Q: What does MACE-MPA-0 (machine-learned potential) give for BaCaAl8 in Cmmm?
A: The ΔH_f is -0.2 eV/atom.

Q: What does PET-OMat-S (machine-learned potential) give for C5Nb2Ta3 in C2/m, No. 12?
A: The bulk elastic modulus is 302 GPa.

Q: What does HSE06@PBE give for C2N4OY2 in C2/c, No. 15?
A: The calculated E_gap is 4.8 eV.

In the lab, AlGaO3 (alloy, R-3c) shows a band gap of 6.45 eV (film, XPS energy-loss onset).
Q: What does PW91 give for AlGaO3 in R3c, No. 161 (-1% biaxial strain in the (0001) plane)?
A: The calculated E_gap is 4.3 eV.

Q: What does PBE give for HfO2 in P42/nmc (-3% biaxial strain in the (001) plane)?
A: The out-of-plane strain ε_⊥ for the (001) orientation is 1.546 %.

Q: What does PET-OMat-S (machine-learned potential) give for HfZrFe2Al2 in P-62m?
A: The bulk elastic modulus is 135 GPa.

Q: What does PET-OMat-S (machine-learned potential) give for O6Pt3Zn in Cmmm, No. 65 (+1% uniaxial strain along [100])?
A: The atomic volume is 12 Å3/atom.

Task: estimate the MACE-MPA-0 (machine-learned potential) result for Hf3O8Sn in Pmm2, No. 25.
Answer: atomic volume 11 Å3/atom

Q: What does HSE06 give for O6PbSr2Ti in P4mm, No. 99?
A: The calculated E_gap is 1.9 eV.

Task: estimate the r2SCAN result for fcc tin.
Answer: DOS within ~0.2 eV of E_F 0.506 states/eV per atom

Task: estimate the r2SCAN result for Hf3O8Zr in P-42m, No. 111 (-2% uniaxial strain along [001]).
Answer: atomic volume 11 Å3/atom

Task: estimate the r2SCAN result for Ta2NbPO10 in Pmm2.
Answer: directional harmonic mean hole mass ⟨1/m_h*⟩⁻¹ 2.671 m₀

Task: estimate the MACE-MPA-0 (machine-learned potential) result for GaO6Sc3 in R32, No. 155 (R32 order with 50% unlike pairs).
Answer: energy relative to the R3 ordering 7.062 meV per atom

Task: estimate the PBE result for BiKLaO6Ti in F-43m, No. 216.
Answer: calculated E_gap 0.0 eV

Task: estimate the PBEsol result for scandium aluminate in C2/m, No. 12 (+0.8% biaxial strain in the (001) plane).
Answer: strain-induced change in total energy 1.323 meV per atom and average in-plane normal stress (+ tensile, − compressive) 2.680 GPa

Q: What does TPSS give for Li4RuIrO6 in C2 (+2.4% biaxial strain in the (010) plane, other dimensions held)?
A: The largest atomic spin magnetic moment is 0.680 μ_B.

Task: estimate the GLLB-SC result for a freestanding sheet of GaInSSe (+0.5% biaxial strain in its plane).
Answer: electron effective mass 0.23 m₀

Q: What does PET-OMat-S (machine-learned potential) give for C6Ta5V in P-3m1, No. 164 (-1.5% uniaxial strain along [11-20])?
A: The atomic volume is 11 Å3/atom.

Q: What does PET-OMAD-S (machine-learned potential) give for Pt2Mo-type VNi2 in Immm (+1% uniaxial strain along [100])?
A: The softest optical mode frequency at q = 0 (negative if unstable) is 186.1 cm-1.

Task: estimate the PBEsol result for NiPt2Ru in P4/mmm, No. 123 (on the lattice of RuNiCu2).
Answer: DOS within ~0.2 eV of E_F 1.196 states/eV per atom, mean Fermi speed 3.661 10⁵ m/s, largest atomic spin magnetic moment 0.000 μ_B, intraband plasma frequency ω_p (isotropic average) 7.874 eV, ab-plane unscreened plasma frequency 7.947 eV and Drude plasma energy ħω_p along the c axis 7.724 eV

Q: What does PBEsol give for Mg2S3Sn in Immm, No. 71?
A: The ΔH_f is -1.1 eV/atom.

Q: What does PBE+D3(BJ) give for Hf2Se5Te3Zr2 in Pm, No. 6 (+1.2% biaxial strain in the (100) plane)?
A: The d_max from Zr to its first coordination shell is 2.917 Å and the out-of-plane strain ε_⊥ for the (100) orientation is -0.540 %.

Q: What does r2SCAN give for PbS6ZnZr2 in Pmm2, No. 25?
A: The directional harmonic mean hole mass ⟨1/m_h*⟩⁻¹ is 0.822 m₀.

Q: What does LDA give for PbCdSe2 in P-6m2?
A: The DOS within ~0.2 eV of E_F is 0.313 states/eV per atom.